TaTiRu2 (P4/mmm) by LAK → density of states within about 0.2 eV of the Fermi level 0.830 states/eV per atom, mean Fermi velocity 3.437 10⁵ m/s
CuAlO2 (copper aluminum dioxide) (No. 160) by rigid-ion Morse (force field) (remark: without LO-TO splitting) → highest zone-center phonon 856 cm-1 [measured: CuAlO2 (delafossite, R-3m): highest zone-centre phonon = 767 cm⁻¹ (powder, Raman spectroscopy)]
Ga3N2Sb (No. 146) by r²SCAN → volume 18 Å³/atom
Ru3Ir4Co (No. 38), +3% uniaxial strain along [100] by MACE-MPA-0 (machine-learned potential) → volume 14 Å³/atom